Calculated properties

At the r2SCAN+rVV10 level, PbSnPoSe [R3m, No. 160] shows an electron mass (in the ab plane) of 0.15 m_e and an electron mass (along c) of 0.11 m_e.

At the DFT (r2SCAN) level, BaH₂Te₂O₈ [P2₁/c, No. 14] shows an electron mass (at 16° from the normal to the bc plane) of 0.50 m_e and an electron mass (across that direction) of 0.63 m_e.

At the DFT (r2SCAN) level, Cs₂Mo₃O₉(TeO₃) [P6₃, No. 173] shows an electron mass (in the ab plane) of 2.3 m_e.

According to DFT (r2SCAN), Ba₂RhTaO₆ [P6₃/mmc, No. 194] has an electron mass (in the ab plane) of 4.8 m_e and an electron mass (along c) of 1.7 m_e.

At the DFT (r2SCAN) level, Rb₂PuTa₃O₁₂ [R3̄m, No. 166] shows an electron mass (in the ab plane) of 2.5 m_e and an electron mass (along c) of 1.4 m_e.

At the r2SCAN+rVV10 level, Cs2PbCd2Te4 [C2/m] shows an electron mass (at 3° from a) of 0.26 m_e, an electron mass (along b) of 0.37 m_e and an electron mass (at 3° from the normal to the ab plane) of 12 m_e.

At the DFT (r2SCAN) level, ScIn(AsO₄)₂ [I4̄m2, No. 119] shows an electron mass (in the ab plane) of 0.40 m_e and an electron mass (along c) of 0.35 m_e.

According to r2SCAN+rVV10, Y2H2Br3Cl [P3m1] has an electron mass (in the ab plane) of 2.0 m_e and an electron mass (along c) of 1.2 m_e.

At the DFT (r2SCAN) level, K₂Ag(CO₃)₂ [C2/m, No. 12] shows an electron mass (along b) of 0.21 m_e.

At the DFT (r2SCAN) level, NaH₄F₅ [I4₁/a, No. 88] shows an electron mass (in the ab plane) of 0.63 m_e and an electron mass (along c) of 0.64 m_e.

At the r2SCAN+rVV10 level, MgMn2O8 [P-3m1] shows an electron mass (in the ab plane) of 3.6 m_e and an electron mass (along c) of 2.8 m_e.

At the r2SCAN+U level, AlWO4 [P21/c] shows an electron mass (along c) of 0.42 m_e and an electron mass (along b) of 1.2 m_e.

According to r2SCAN+rVV10, ordered Rb₀.₅Li₀.₅PmSe₂ [Cmcm, No. 63] has an electron mass (along a) of 0.27 m_e, an electron mass (along b) of 0.73 m_e and an electron mass (along c) of 1.8 m_e.

At the DFT (r2SCAN) level, strontium pyrotantalate [Cmcm, No. 63] shows an electron mass (along a) of 0.42 m_e, an electron mass (along c) of 1.7 m_e and an electron mass (along b) of 3.0 m_e.

According to DFT (r2SCAN), cesium lead carbonate fluoride [P6̄m2, No. 187] has an electron mass (in the ab plane) of 1.5 m_e and an electron mass (along c) of 0.30 m_e.

According to r2SCAN+rVV10, monoclinic InSe [C2/m] has an electron mass (at 4° from the normal to the bc plane) of 0.14 m_e, an electron mass (along b) of 0.37 m_e and an electron mass (at 4° from c) of 0.60 m_e. Experiment gives InSe (layered, R3m) an electron mass of 0.124 m_e (single crystal, in the basal plane, 4 K, oscillatory magnetoabsorption with nonparabolicity fit).